Calculated properties

Experimentally, FePt (P4/mmm) has a formation enthalpy of -46 kJ/mol (high-temperature direct synthesis calorimetry). Calculations on iron platinum (FePt) in R$\bar{3}$m, No. 166 with PET-OMat-S (machine-learned potential) yield an energy of formation of -0.13 eV/atom.
Calculations on WMoCaSrO$_8$ in I$\bar{4}$, No. 82 (ε$_{biax}$ = +3% in the (001) plane) with DFT (PBE) yield a strain normal to the (001) plane of -2.369 %.
Calculations on potassium lanthanum titanium oxide (KLaTi$_2$O$_6$) in Amm2, No. 38 with DFT (PBE) yield a static permittivity of 278.0.
Calculations on Nb$_4$AsP$_3$ in C2, No. 5 (uniaxial strain ε = +2% along [010]) with PET-OMAD-S (machine-learned potential) yield an energy relative to the unstrained cell of 3.018 meV/atom and a uniaxial stress, positive in tension of 3.003 GPa.